Computed values

## 4Hb-TaS2, +1% biaxial strain in the (0001) plane
HSE06+D3(BJ) results
volume: 18 Å³/atom
observed: unstrained TaS2 (Fmm2): volume = 35.06 Å³/atom (diffraction)

## 15R-ZnS (R3m), +3.6% uniaxial strain along [11-20]
r²SCAN results
remark: without LO-TO splitting
highest zone-center phonon: 337 cm-1
observed: unstrained ZnS (F-43m): highest zone-centre phonon = 277.5 cm⁻¹ (16 K, Raman scattering)

## TiGeO4 (I-4m2), -2% biaxial strain in the (001) plane
r²SCAN results
lowest optical phonon at the zone centre (negative if imaginary): 200.5 cm⁻¹
mean lattice thermal conductivity at 300 K: 20.54 W/(m K)
lattice thermal conductivity across the c axis at 300 K: 23.89 W/(m K)
lattice thermal conductivity along the c axis at 300 K: 13.84 W/(m K)
mean lattice thermal conductivity at 300 K with a single isotope of each element: 20.87 W/(m K)

## LiIr (P-6m2)
AM05 results
density of states within about 0.2 eV of the Fermi level: 0.640 states/eV per atom
Drude plasma energy (mean over directions): 7.077 eV
Drude plasma energy (in the basal plane): 8.660 eV
Drude plasma energy (along c): 0.513 eV
resistivity times mean free path, ρλ (mean over directions): 7.961 10⁻¹⁶ Ω m²
resistivity times mean free path, ρλ (in the basal plane): 5.323 10⁻¹⁶ Ω m²

## FrRbAg2Te2 (P-3m1), at 3 GPa
HLE16 results
calculated smallest direct gap: 1.821 eV

## hexagonal InGaO3, +1.5% shear strain between [0001] and [11-20]
r²SCAN results
lowest optical phonon at the zone centre (negative if imaginary): 86.65 cm⁻¹
mean electronic relative permittivity: 4.094
long-wavelength refractive index (mean over directions): 2.023

## La3LuO6 (P3m1), at 10 GPa
HSE06+BSE results
remark: doubtful
binding energy of the lowest direct exciton: 0.509 eV
refractive index at 589 nm with excitons: 2.199

## SrSO4 (I41/amd)
PBEsol results
shear modulus (Hill average): 20.33 GPa
Young's modulus (Hill average): 55.50 GPa
elastic constant C11: 127.5 GPa
elastic constant C12: 9.53 GPa
elastic constant C13: 43.85 GPa
observed: SrSO4 (celestite, Pnma): shear modulus = 21.5 GPa (single crystal, 298 K, isotropic average)

## Fr6H2BrCl3 (Cm), -1.5% biaxial strain in the (100) plane
PBEsol results
remark: without LO-TO splitting
highest zone-center phonon: 560 cm-1

## SrZn2O3 (Immm)
HSE06+BSE results
refractive index at 589 nm with excitons: 2.121

## Ti3Pt3Ge2Si (P3m1)
PBEsol results
elastic Debye temperature: 340.2 K

## MgZnO2 (P3m1)
HLE16 results
calculated smallest direct gap: 3.946 eV
observed: MgZnO2 (alloy, P63mc): band gap = 4.5 eV (film)